## TiCoPt2Al2 (space group Amm2)
PBE results
V/N: 14 Å³ per atom

## SrBaTi2O6 (space group P4/mmm)
PBE results
V/N: 13 Å³ per atom

## LuVB2O6 (space group R-3)
PBE+U results
length of lattice vector a: 4.805 Å
unit cell dimension c: 15.53 Å

## TiSiO4 (space group Cmmm, orthorhombic), -2% (001) biaxial strain
rigid-ion Morse (force field) results
remark: without LO-TO splitting
highest Γ-point phonon frequency: 992 1/cm

## gray tin (Sn)
GFN1-xTB (tight binding) results
shear modulus (VRH average): 17.48 GPa
isotropic Young's modulus in the Voigt–Reuss–Hill (VRH) scheme: 47.70 GPa
C11: 74.54 GPa
C12: 50.71 GPa
C44: 22.60 GPa
ν_VRH: 0.364
measured: C11 = 69 GPa (inelastic neutron scattering), C12 = 29.3 GPa (semiconducting form), C44 = 32 GPa (inelastic neutron scattering data); Sn (I41/amd): shear modulus = 19 GPa (single crystal), Poisson's ratio = 0.36; Sn (β, I41/amd): Young's modulus = 50 GPa (298 K)

## LaYS3 (space group P3m1)
PET-OMAD-S (machine-learned potential) results
C44: 37.81 GPa

## LaScFe4 (space group F-43m)
PBEsol results
average DOS within approximately ±0.2 eV of the Fermi level: 1.098 states/eV per atom
spin polarization near the Fermi level: -23.42 %
highest spin magnetic moment among all atomic sites: 1.898 μB

## platinum lithium silicide PtLiSi (space group F-43m, cubic)
SCAN results
average DOS within approximately ±0.2 eV of the Fermi level: 0.420 states/eV per atom
⟨vF⟩: 8.617 10⁵ m/s

## yttrium indium aluminum nitride YInAlN3 (space group Imm2, orthorhombic)
PET-OMAD-S (machine-learned potential) results
V/N: 12 Å³ per atom

## HfSSe (space group P63mc, hexagonal)
PBEsol results
calculated energy gap: 0.0 eV

## Al3Ga3PAs5 (space group P3m1, trigonal)
PET-OMat-S (machine-learned potential) results
V/N: 23 Å³ per atom

## NbTa2CN2 (space group Pm, monoclinic)
PBE results
average DOS within approximately ±0.4 eV of the Fermi level: 0.238 states/eV per atom